Calculated properties

[HSE06 hybrid DFT] orthorhombic LaSbS₃ in #62: theoretical smallest valence-to-conduction band separation at the same k-point = 1.92 eV, bandgap calculated with spin–orbit coupling (SOC) = 1.76 eV
[HSE06 hybrid DFT] monoclinic BaTh₄(AsO₄)₆ in #5: theoretical smallest valence-to-conduction band separation at the same k-point = 6.15 eV
[HSE06 hybrid DFT] orthorhombic CsPrTeCl₂ in #62 (remark: 4f levels left out): theoretical smallest valence-to-conduction band separation at the same k-point = 2.62 eV
[HSE06 hybrid DFT] monoclinic AgPbZn₂(AsO₄)₃ in #15: theoretical smallest valence-to-conduction band separation at the same k-point = 1.25 eV, bandgap calculated with spin–orbit coupling (SOC) = 1.15 eV
[HSE06 hybrid DFT] monoclinic Ag₂HgSiTe₃Se in #8: theoretical smallest valence-to-conduction band separation at the same k-point = 0.93 eV, bandgap calculated with spin–orbit coupling (SOC) = 0.80 eV
[r²SCAN+rVV10] monoclinic ordered IrAs₀.₅P₁.₅ in #4: theoretical smallest valence-to-conduction band separation at the same k-point = 1.48 eV
[HSE06 hybrid DFT] tetragonal RaSr₂Ge₂Si₂Se in #108: theoretical smallest valence-to-conduction band separation at the same k-point = 1.21 eV, bandgap calculated with spin–orbit coupling (SOC) = 1.21 eV
[HSE06 hybrid DFT] B3 magnesium telluride: theoretical smallest valence-to-conduction band separation at the same k-point = 3.27 eV, bandgap calculated with spin–orbit coupling (SOC) = 2.99 eV; vs measured: band gap 3.6 eV
[HSE06 hybrid DFT] Cs2CaGeCl6 in Fm-3m: theoretical smallest valence-to-conduction band separation at the same k-point = 4.73 eV, bandgap calculated with spin–orbit coupling (SOC) = 4.71 eV
[HSE06 hybrid DFT] triclinic AgMnF₆ in #2: theoretical smallest valence-to-conduction band separation at the same k-point = 2.46 eV, ρ_calc = 4.22 g/cm^3, energy above the convex hull of competing phases = -54 meV atom⁻¹
[HSE06 hybrid DFT] orthorhombic yttrium sulfide in #70: theoretical smallest valence-to-conduction band separation at the same k-point = 2.74 eV; vs measured: Y2S3 (monoclinic, P21/m): band gap 2.58 eV
[HSE06 hybrid DFT] trigonal Ge₂As₂Te₅ in #164: theoretical smallest valence-to-conduction band separation at the same k-point = 0.53 eV, bandgap calculated with spin–orbit coupling (SOC) = 0.23 eV
[r2SCAN meta-GGA] tetragonal copper zinc silicon selenide in #111: theoretical smallest valence-to-conduction band separation at the same k-point = 0.67 eV; vs measured: Cu2ZnSiSe4 (wurtz-stannite, Pmn21): smallest direct gap 2.35 eV (300 K)
[r2SCAN meta-GGA] Na2MgO2 in Ibam: theoretical smallest valence-to-conduction band separation at the same k-point = 3.27 eV
[HSE06+D3] trigonal magnesium thioaluminate in #164: theoretical smallest valence-to-conduction band separation at the same k-point = 3.37 eV, ρ_calc = 2.48 g/cm^3; vs measured: MgAl2S4 (Pnma): band gap 4.14 eV (single crystal, 300 K, optical energy gap)
[HSE06 hybrid DFT] hexagonal KBa₃Sb₂BO₃ in #187: theoretical smallest valence-to-conduction band separation at the same k-point = 1.30 eV, bandgap calculated with spin–orbit coupling (SOC) = 1.11 eV, ρ_calc = 4.61 g/cm^3, energy above the convex hull of competing phases = 53 meV atom⁻¹
[r²SCANh] trigonal Li₃LaAs₂ in #164: theoretical smallest valence-to-conduction band separation at the same k-point = 1.61 eV, bandgap calculated with spin–orbit coupling (SOC) = 1.08 eV, ρ_calc = 4.45 g/cm^3, energy above the convex hull of competing phases = -19 meV atom⁻¹
[HSE06 hybrid DFT] monoclinic Cu₃Mg₂TaO₆ in #12: theoretical smallest valence-to-conduction band separation at the same k-point = 3.06 eV, bandgap calculated with spin–orbit coupling (SOC) = 3.04 eV
[PBE0] cubic K₂DyReO₆ in #225 (remark: 4f levels left out): theoretical smallest valence-to-conduction band separation at the same k-point = 3.66 eV
[HSE06 hybrid DFT] Cs7K2Ag3As2I6 in R-3m: theoretical smallest valence-to-conduction band separation at the same k-point = 2.34 eV, bandgap calculated with spin–orbit coupling (SOC) = 2.27 eV
[HSE06 hybrid DFT] orthorhombic Al₂SnSe₄ in #66: theoretical smallest valence-to-conduction band separation at the same k-point = 2.35 eV
[HSE06 hybrid DFT] CrSn2O4(PO4)2 in P21/c: theoretical smallest valence-to-conduction band separation at the same k-point = 3.62 eV, bandgap calculated with spin–orbit coupling (SOC) = 3.62 eV
[HSE06 hybrid DFT] AsSeBr in P21/c: theoretical smallest valence-to-conduction band separation at the same k-point = 2.32 eV, bandgap calculated with spin–orbit coupling (SOC) = 2.26 eV
[HSE06 hybrid DFT] rhombohedral TlBO₃ in #167: theoretical smallest valence-to-conduction band separation at the same k-point = 2.79 eV
[HSE06 hybrid DFT] monoclinic Ga₃Te₂S in #12: theoretical smallest valence-to-conduction band separation at the same k-point = 1.66 eV, bandgap calculated with spin–orbit coupling (SOC) = 1.55 eV
[HSE06 hybrid DFT] monoclinic (SF₆)(F₂) in #15: theoretical smallest valence-to-conduction band separation at the same k-point = 6.36 eV
[HSE06 hybrid DFT] tetragonal ordered Mg₀.₅Zn₀.₅Se in #115: theoretical smallest valence-to-conduction band separation at the same k-point = 2.89 eV, bandgap calculated with spin–orbit coupling (SOC) = 2.76 eV
[HSE06 hybrid DFT] alpha-antimony telluride: theoretical smallest valence-to-conduction band separation at the same k-point = 0.48 eV
[HSE06 hybrid DFT] monoclinic Bi₅SbO₈(NO₃)₄ in #3: theoretical smallest valence-to-conduction band separation at the same k-point = 3.42 eV, bandgap calculated with spin–orbit coupling (SOC) = 2.78 eV
[HSE06 hybrid DFT] monoclinic K₂Ra₂BaO₄ in #8: theoretical smallest valence-to-conduction band separation at the same k-point = 2.15 eV, bandgap calculated with spin–orbit coupling (SOC) = 1.99 eV
[HSE06 hybrid DFT] orthorhombic SrCaTi₂O₆ in #31: theoretical smallest valence-to-conduction band separation at the same k-point = 3.87 eV, bandgap calculated with spin–orbit coupling (SOC) = 3.82 eV, ρ_calc = 4.61 g/cm^3, energy above the convex hull of competing phases = 13 meV atom⁻¹
[HSE06+D3] trigonal lithium hafnium chloride in #162: theoretical smallest valence-to-conduction band separation at the same k-point = 5.34 eV, ρ_calc = 3.62 g/cm^3